| formula | symmetry | system | theory | remark | result | measured |
|---|---|---|---|---|---|---|
| In2BSb3 | Imm2 | (100) surface, 6.3 Å film | PBEsol | - | work function φ 4.56 eV | - |
| (100)-oriented Lu4S5O surface | C2 | 19.6 Å slab | HSE06+D3(BJ) | - | theoretical Eg^dir 3.630 eV | - |
| B3 ZnO | - | - | PBEsol | - | theoretical widest DOS gap near the Fermi level EF 0.590 eV; theoretical E_gap (HOMO-LUMO) 0.590 eV | band gap = 3.27 eV (zinc blende) |
| (10-10)-oriented Nb2C surface | P-3m1 | 10.8 Å slab | PBE | - | work function φ 3.26 eV | - |
| (100)-oriented Ga2Sc2Mg surface | P4/mbm | 7.2 Å slab | PBEsol | - | surface energy per unit area 1.57 J/m^2 | - |
| FeSi-type RuSi | P213 | - | MACE-MPA-0 (machine-learned potential) | - | atomic volume 13.2 Å3/atom | - |
| CsTlClI | P4mm | - | WC | - | theoretical Eg^dir 2.646 eV | - |
| IrPt4 | I4/m | Ga substituting for Pt, 25% Ga | PBE | - | DOS near EF (about ±0.4 eV) 0.964 states/eV per atom | - |
| MgO | F-43m | - | rigid-ion Morse (force field) | - | atomic volume 12.1 Å3/atom | MgO (Fm-3m): volume = 9.34 Å³/atom (diffraction) |
| NaLi3C2O6 | C2/m | - | HSE06@PBE | - | theoretical Eg 5.76 eV | - |
| AlGaNAs | R3m | mercury incorporated on the aluminum sublattice, 1-in-7 replacement | WC | - | DOS near EF (about ±0.4 eV) 0.130 states/eV per atom | - |
| (010)-oriented Sn2GeSeTe2 surface | P21/m | 8.7 Å slab | HSE06@PBE | - | E_vac − E_CBM 3.85 eV | - |
| (0001)-oriented hcp Ni surface | - | 8.2 Å slab | EAM (force field) | - | surface energy per unit area 1.43 J/m^2 | Ni (Fm-3m): mean surface energy = 1.82 J/m² |
| (10-11)-oriented ilmenite FeTiO3 surface | - | 8.3 Å slab | PBEsol | - | work function φ 4.46 eV | - |
| half-Heusler BiPtDy | - | - | SevenNet-l3i5 (machine-learned potential) | - | ΔEf -1.04 eV atom⁻¹ | - |
| ordered WGe0.5Si1.5 | Cmmm | niobium incorporated on the tungsten sublattice (next to 10 Si), 1-in-8 replacement | PBEsol | - | DOS near EF (about ±0.4 eV) 0.202 states/eV per atom | - |
| Sn2SeTe | R-3m | (11-20) surface, 4.4 Å film | LDA | - | E_vac − E_CBM 4.04 eV | - |
| AlIn4Sb4As | P1 | - | PBE | - | atomic volume 33.6 Å3/atom | - |
| ordered In0.5Ga0.5N | R-3m | - | WC | doubtful: it includes the strain energy of another functional's geometry | ΔEf 0.06 eV atom⁻¹ | - |
| (11-20)-oriented ordered Si0.5Ge0.25Sn0.25 surface | P3m1 | 4.0 Å thick hydrogen-passivated film | PBE | - | valence band maximum below the vacuum level 5.42 eV | - |
| Ti2ZrHfSi4Ge4 | P2 | - | PBE | - | atomic volume 16.4 Å3/atom | - |
| (11-20)-oriented AlInMgO4 surface | R3m | 8.3 Å slab | optB86b-vdW | - | E_vac − E_CBM 4.16 eV | - |
| CuBaF4 | Cmc21 | - | HSEsol | - | theoretical E_gap (HOMO-LUMO) 2.989 eV; largest local magnetic moment (spin contribution) 0.837 Bohr magnetons | - |
| (110)-oriented AlTi surface | Pmmm | 9.5 Å slab | PBEsol | - | DOS near EF (about ±0.2 eV) 1.144 states/eV per atom | - |
| BeSnS2 | Cm | - | LDA | - | theoretical Eg 1.18 eV | - |
| VTiSi4 | P21/m | - | PET-OMat-S (machine-learned potential) | - | isotropic shear modulus μ (Hill approximation) 85.34 GPa; VRH-averaged elastic modulus E 213.0 GPa; Poisson's ratio (Voigt–Reuss–Hill average) 0.248 | - |
| TiNiSi2 | Pmmn | (001) surface, 14.5 Å film | PBEsol | - | theoretical Eg 0.00 eV | - |
| Al6Ag3Ni | P-3m1 | - | MACE-MPA-0 (machine-learned potential) | - | θD from elastic constants 282.7 K | - |
| AlGa2As2Sb | P3m1 | silicon incorporated on the arsenic sublattice (next to 3 Al and 1 Ga), 1-in-8 replacement | PBEsol | - | substitution energy E_sub 1.33 eV | - |
| (11-20)-oriented AlMg4Sb surface | R-3m | 9.4 Å slab | PBEsol | - | work function φ 3.66 eV | - |
| BiSbTe2Se | R3m | - | HSE06@PBE | - | theoretical Eg 0.47 eV | - |
| (001)-oriented α-cristobalite GeO2 surface | P41212 | 9.1 Å slab | HSE03 | - | theoretical Eg 3.29 eV | bulk GeO2 (rutile, P42/mnm): band gap = 4.68 eV (10 K, optical absorption) |